Simulation summary

According to r2SCAN+rVV10, copper thiocyanate (CuSCN) [#186] (remark: without LO-TO splitting) has a top optical phonon of 2204 cm-1. Measurements on CuSCN (3-layer polytype, R3m) find a highest zone-centre phonon of 2173 cm⁻¹ (powder, Raman).

At the hybrid DFT (HSE06) level, Na2RbB3O6 [#15] shows a calculated least direct gap of 5.66 eV.

According to DFT (r2SCAN), InPd2Li [#139] has a net moment of 0.00 μB/atom.

At the DFT (r2SCAN) level, CuRhH2 [#115] shows a volume of 8.2 Å³/atom.